| Compound | Symmetry | Functional | Remark | Result | measured |
|---|---|---|---|---|---|
| Mn2CoAgSb2 | R3m, no. 160 | MACE-MPA-0 (machine-learned potential) | - | shear modulus (Hill average) 25.74 GPa; Young's modulus (Hill average) 70.21 GPa; elastic constant C11 116.6 GPa; elastic constant C12 70.85 GPa; elastic constant C13 65.30 GPa; elastic constant C33 138.7 GPa | - |
| CoNiB | Ima2, no. 46 | MACE-MPA-0 (machine-learned potential) | - | shear modulus (Hill average) 108.0 GPa; Young's modulus (Hill average) 282.8 GPa | - |
| CuAl2O2S2 | Imma, no. 74 | SevenNet-l3i5 (machine-learned potential) | - | shear modulus (Hill average) 41.96 GPa; Young's modulus (Hill average) 110.6 GPa | - |
| RhPt2Ni | P3m1, no. 156 | PET-OMat-S (machine-learned potential) | - | shear modulus (Hill average) 52.31 GPa; Young's modulus (Hill average) 145.5 GPa; elastic constant C11 354.2 GPa; elastic constant C12 167.5 GPa; elastic constant C13 158.8 GPa; elastic constant C33 320.6 GPa | - |
| zinc-blende AlSb | - | PBEsol | - | shear modulus (Hill average) 29.18 GPa; Young's modulus (Hill average) 74.19 GPa; elastic constant C11 80.95 GPa; elastic constant C12 40.57 GPa; elastic constant C44 37.35 GPa | shear modulus = 32.5 GPa (isotropic average), Young's modulus = 83 GPa (polycrystal, 298 K), C11 = 89.39 GPa (sphalerite, 300 K, ultrasonic wave propagation), C12 = 44.3 GPa (300 K), C44 = 41.6 GPa (300 K) |
| rock-salt NaF | Fm-3m, no. 225 | MACE-MPA-0+D3(BJ) (machine-learned potential) | - | shear modulus (Hill average) 26.95 GPa; Young's modulus (Hill average) 64.01 GPa; elastic constant C11 84.33 GPa; elastic constant C12 9.02 GPa; elastic constant C44 21.50 GPa; Poisson's ratio (Hill average) 0.187 | shear modulus = 30.7 GPa, Young's modulus = 76 GPa, C11 = 97 GPa (NaCl type, single crystal, 300 K), C12 = 22.9 GPa (4.2 K), C44 = 27.94 GPa (300 K), Poisson's ratio = 0.24 (cubic, 293 K, polycrystal average from single-crystal data) |
| Y3AlO6 | R3 | MACE-MPA-0 (machine-learned potential) | - | shear modulus (Hill average) 68.28 GPa; Young's modulus (Hill average) 177.9 GPa; elastic constant C11 277.1 GPa; elastic constant C12 136.7 GPa; elastic constant C13 92.48 GPa; elastic constant C33 194.4 GPa | - |
| ordered Cd0.5Hg0.5Te | R3m, no. 160 | Stillinger-Weber (force field) | - | shear modulus (Hill average) 17.08 GPa; Young's modulus (Hill average) 45.18 GPa; elastic constant C11 67.40 GPa; elastic constant C12 31.20 GPa; elastic constant C13 28.84 GPa; elastic constant C33 69.62 GPa | - |
| CSi5N8 | R-3m | MACE-MPA-0 (machine-learned potential) | - | shear modulus (Hill average) 166.5 GPa; Young's modulus (Hill average) 420.4 GPa; elastic constant C11 623.8 GPa; elastic constant C12 153.9 GPa; elastic constant C13 106.5 GPa; elastic constant C33 671.8 GPa | - |
| In2SiF6 | Fm-3m, no. 225 | SevenNet-0 (machine-learned potential) | - | shear modulus (Hill average) 2.56 GPa; Young's modulus (Hill average) 7.38 GPa; elastic constant C11 26.60 GPa; elastic constant C12 17.59 GPa; elastic constant C44 1.72 GPa; Poisson's ratio (Hill average) 0.440 | - |
| Ge3Si7 | R3m | Tersoff (force field) | - | shear modulus (Hill average) 53.84 GPa; Young's modulus (Hill average) 134.8 GPa; elastic constant C11 172.6 GPa; elastic constant C12 55.42 GPa; elastic constant C13 44.79 GPa; elastic constant C33 180.7 GPa | - |
| open-framework Si (Si24) | - | r²SCAN | - | shear modulus (Hill average) 52.37 GPa; Young's modulus (Hill average) 130.2 GPa; Poisson's ratio (Hill average) 0.243; Vickers hardness (empirical estimate) 7.908 GPa; longitudinal speed of sound in a polycrystal 8.473 km/s | Si (Fd-3m): shear modulus = 64.1 GPa, Young's modulus = 160 GPa (roughly), Poisson's ratio = 0.23 (polycrystal); Si (cubic, Fd-3m): longitudinal speed of sound = 9 km/s; Si (diamond, Fd-3m): Knoop hardness = 1150 kgf/mm², or 11.28 GPa (300 K) |
| In2Ga3AlP6 | P3m1, no. 156 | SevenNet-l3i5 (machine-learned potential) | - | shear modulus (Hill average) 35.67 GPa; Young's modulus (Hill average) 90.01 GPa; elastic constant C11 111.8 GPa; elastic constant C12 36.75 GPa; elastic constant C13 33.98 GPa; elastic constant C33 134.4 GPa | - |
| PbSi2C3 | P63mc, no. 186 | PBEsol | - | shear modulus (Hill average) 115.7 GPa; Young's modulus (Hill average) 282.0 GPa; elastic constant C11 337.4 GPa; elastic constant C12 90.37 GPa; elastic constant C13 57.70 GPa | - |
| ordered Mg0.5Hg0.5S | R3m, no. 160 | SevenNet-l3i5 (machine-learned potential) | - | shear modulus (Hill average) 15.26 GPa; Young's modulus (Hill average) 41.35 GPa; elastic constant C11 74.11 GPa; elastic constant C12 40.00 GPa; elastic constant C13 32.02 GPa; elastic constant C33 72.28 GPa | - |
| Hg4TeSe2S | P-42m, no. 111 | Stillinger-Weber (force field) | - | shear modulus (Hill average) 18.40 GPa; Young's modulus (Hill average) 49.42 GPa; elastic constant C11 70.70 GPa; elastic constant C12 43.32 GPa; elastic constant C13 43.27 GPa; elastic constant C33 70.96 GPa | - |
| ZnTe | P6222 | LDA | - | shear modulus (Hill average) 30.72 GPa; Young's modulus (Hill average) 80.55 GPa; Poisson's ratio (Hill average) 0.311; longitudinal speed of sound in a polycrystal 4.107 km/s; transverse speed of sound in a polycrystal 2.152 km/s; elastic Debye temperature 247.9 K | ZnTe (F-43m): shear modulus = 23.5 GPa, Poisson's ratio = 0.3 (isotropic average of measured elastic constants), longitudinal speed of sound = 3.8 km/s (298 K); ZnTe (zincblende, F-43m): Young's modulus = 64 GPa (isotropic polycrystal average), Debye temperature = 223 K (from elastic constants, low-temperature limit) |
| TiTa2Nb3N6 | Cm, no. 8 | PET-MAD-S 1.6 (machine-learned potential) | - | shear modulus (Hill average) 119.5 GPa; Young's modulus (Hill average) 311.2 GPa | - |
| InGaAlSb3 | P3m1, no. 156 | PBEsol | doubtful | shear modulus (Hill average) 22.64 GPa; Young's modulus (Hill average) 58.78 GPa; elastic constant C11 79.98 GPa; elastic constant C12 38.81 GPa; elastic constant C13 26.64 GPa; elastic constant C33 93.12 GPa | - |
| rock-salt AgCl | Fm-3m, no. 225 | revPBE | - | shear modulus (Hill average) 5.00 GPa; Young's modulus (Hill average) 14.29 GPa; elastic constant C11 37.09 GPa; elastic constant C12 31.02 GPa; elastic constant C44 7.00 GPa | shear modulus = 8.1 GPa (rock salt, 300 K, Hill average of single-crystal constants, ultrasonic pulse), Young's modulus = 19.99 GPa (single crystal), C11 = 59.85 GPa (NaCl type, single crystal, 300 K, adiabatic), C12 = 36 GPa (single crystal, 298 K), C44 = 6.22 GPa (cubic, single crystal, 298 K) |
| InAu2PbSn2 | R3m, no. 160 | MACE-MPA-0 (machine-learned potential) | - | shear modulus (Hill average) 13.48 GPa; Young's modulus (Hill average) 37.45 GPa; elastic constant C11 75.08 GPa; elastic constant C12 45.32 GPa; elastic constant C13 50.29 GPa; elastic constant C33 64.93 GPa | - |
| GaAlNP | P3m1, no. 156 | PBEsol | - | shear modulus (Hill average) 49.19 GPa; Young's modulus (Hill average) 128.4 GPa; elastic constant C11 160.5 GPa; elastic constant C12 82.69 GPa; elastic constant C13 64.44 GPa; elastic constant C33 254.2 GPa | - |
| Co2NCl | P-4m2, no. 115 | PET-MAD-S 1.6 (machine-learned potential) | - | shear modulus (Hill average) 32.03 GPa; Young's modulus (Hill average) 88.09 GPa; elastic constant C11 205.1 GPa; elastic constant C12 33.86 GPa; elastic constant C13 90.53 GPa; elastic constant C33 243.2 GPa | - |
| VZrTi2N4 | C2/m | SevenNet-l3i5 (machine-learned potential) | - | shear modulus (Hill average) 129.0 GPa; Young's modulus (Hill average) 333.4 GPa; Poisson's ratio (Hill average) 0.292; longitudinal speed of sound in a polycrystal 8.511 km/s; transverse speed of sound in a polycrystal 4.613 km/s; elastic Debye temperature 709.8 K | - |